Calculations on SiAsBr in P21/m, monoclinic with rev-vdW-DF2 yield a mass density of 3.64 g/cc and a formation energy with respect to competing phases of 75 meV/atom.
With r²SCAN, we obtain for Zn4AuPt3 in I4/mmm, tetragonal a mean atomic volume of 14.5 Å3/atom.
With r2SCAN+rVV10, we obtain for Nd2SbTe3 in P21/m, monoclinic a formation enthalpy of -1.46 eV per atom.
With r²SCAN, we obtain for CdHgMg in I4mm, tetragonal a solar absorption efficiency of a flat surface of 12 %, a −ε′/ε″ (300 nm) of 3.44, a reflectance R at λ = 300 nm of 83 %, a visible light transmittance of a film 10 nm thick of 21 %, a variation of reflectance R with polarisation at 300 nm of 2 points and a ratio of the second-largest to the largest principal plasma energy of 1.
With r2SCAN+rVV10, we obtain for Al2La2I in P-6m2, hexagonal a formation enthalpy of -0.93 eV per atom.
With PBEsol, at 300 K with vibrations, we obtain for filled skutterudite Ru4LaSb12 a finite-temperature volume V at 300 K (DFT-PBEsol, vibrations included) of 23.61 Å3/atom.
With r²SCAN, we obtain for SnCuPdMn in R-3m, rhombohedral a formation enthalpy of -0.27 eV per atom.
With r2SCAN, of the electrons alone, at long wavelengths, we obtain for InScF6 in Fm-3m, cubic an index of refraction of 1.430 and an optical anisotropy Δn of 0.000.
Calculations on cesium hydroxide in P3m1, trigonal with r²SCAN yield a mass density of 3.75 g/cc, a formation energy with respect to competing phases of 69 meV/atom and an E_coh per atom of 3.29 eV per atom.
Calculations on YCdSb in P4/nmm with r²SCAN yield a net magnetization of 0.00 μB/atom.
With r²SCAN, we obtain for cadmium iodide in Pmma, orthorhombic a hole effective mass in the heaviest direction of 2.28 m_0, a splitting between the top two valence bands at the VBM of 0.19 eV, a closest approach in energy of the next band to the lowest conduction band in the vicinity of the CBM of 0.27 eV, a smallest energy separation to the next band among states near the valence band maximum of 0.00 eV and an average in-plane electron effective mass (r2SCAN) of 0.48 m_0.
With r2SCAN, initial state alone, we obtain for W9Al2Si in P42/mmc (element: Al) a mean Al 2p3/2 core-electron binding energy (CEBE) neglecting final-state effects of 71.44 eV and a largest initial-state Al 2p3/2 core-level shift between any two sites of 0.00 eV.
Calculations on Hg6Mg5Sr3Te2 in R-3m, rhombohedral with r2SCAN+rVV10 yield a formation enthalpy of -0.73 eV per atom.
Calculations on Cs2PoSe2 in Immm with r²SCAN (remark: without LO-TO splitting) yield a highest optical phonon frequency at Γ of 152 cm⁻¹.
With r2SCAN+rVV10, we obtain for PbBa7Cl16 in Fm-3m, cubic a formation enthalpy of -2.81 eV per atom.
Calculations on NaCaI3 in R3c (carriers: electrons) with HSE06 with spin-orbit coupling where it matters yield a conduction-band effective mass of 0.38 m_0.
Calculations on D022 HfGa3 in I4/mmm with r²SCAN yield a formation enthalpy of -0.41 eV per atom. In experiments on HfGa3 (I4/mmm), the formation enthalpy is -169 kJ/mol, or -0.439 eV per atom (give or take 0.028, by direct synthesis calorimetry).
With r²SCAN, we obtain for BaLiP in P-6m2, hexagonal (remark: without LO-TO splitting) a highest optical phonon frequency at Γ of 371 cm⁻¹.
With r²SCAN, we obtain for NaClO3 in R3m an ε∞ of 2.37, a frequency of the lowest-lying optical mode of -78 cm⁻¹ and a top of the phonon spectrum at Γ with the LO–TO correction applied of 1036 cm⁻¹. Measurements on NaClO3 (P213) find an electronic permittivity of 2.26 (square of refractive index, labelled sodium D line).
With r²SCAN, we obtain for MgLi4P2 in Pmm2, orthorhombic an effective electron mass mn* in the direction of lowest mass of 0.38 m_0, an effective electron mass mn* in the direction of largest mass of 0.53 m_0, a DOS effective mass of electrons mde of 0.51 m_0, a vertical energy gap from the conduction band edge to the next band up of 0.04 eV, a closest approach in energy of the next band to the lowest conduction band in the vicinity of the CBM of 0.04 eV and an energy of the lowest opposite-spin conduction state above the conduction band minimum of 0.00 eV.
Calculations on BiLiCs2Cl6 in Fm-3m, cubic with r2SCAN+rVV10 (remark: without LO-TO splitting) yield a highest optical phonon frequency at Γ of 283 cm⁻¹.
With r2SCAN+rVV10, we obtain for Pt2H in Cmm2 a net magnetization of 0.00 μB/atom.
With r2SCAN+rVV10, we obtain for iodine monochloride in P21/c, monoclinic a calculated EP at the smallest direct gap of 0.03 eV.
Calculations on AuAsTe in Pca21, orthorhombic with r2SCAN+D4 yield a net magnetization of 0.00 μB/atom.
Calculations on antimony trifluoride in R-3, rhombohedral with r2SCAN+D4 yield a formation enthalpy of -2.46 eV per atom. Measurements on SbF3 (Ama2) find a formation enthalpy of -2.37 eV/atom (298 K).
Calculations on K3NaO in Pm-3m with r2SCAN+rVV10 yield a mean atomic volume of 33.6 Å3/atom.
Calculations on potassium triselenide in Cmc21, orthorhombic with r²SCAN yield a mass density of 3.38 g/cc, a formation energy with respect to competing phases of -30 meV/atom and an E_coh per atom of 2.81 eV per atom. In the lab, K2Se3 (Cmc21) shows a density of 3.31 g/cm³ (directly measured, not X-ray density).
Calculations on NpAcLa2O8 in C2/c, monoclinic with r²SCAN yield a mass density of 7.91 g/cc, a formation energy with respect to competing phases of -15 meV/atom and an E_coh per atom of 6.65 eV per atom.
Calculations on CaLaTl2 in Fm-3m with GGA-PBE yield a mean atomic volume of 30.9 Å3/atom.
With GGA-PBEsol, we obtain for Al3PdBa in I4mm, tetragonal (wavelength: 633, thickness: 10) a spectrally averaged (400–700 nm) volume-normalised absorption of a small nanosphere in water of 20.9 μm² per μm³, a spectrally averaged (700–1350 nm) volume-normalised absorption of a small nanosphere in water of 4.6 μm² per μm³ and an avg. imaginary dielectric constant from band-to-band transitions (800–2500 nm) of 42.3.
Calculations on Sn2OF2 in C2/m, monoclinic (gap: G0W0, wavelength: 589, thickness: 500) with r2SCAN with independent particles and G0W0's gap yield a polarization anisotropy of the absorption onset of 0.38 eV, an absorption coefficient at 589 nm of 0.00 per μm, a high-frequency dielectric constant ε∞ in the independent-particle approximation of 3.77 and a constringence of 21.0.
Calculations on MgAgNaTe2 in P3m1, trigonal with HSE yield a calculated energy gap of 1.72 eV.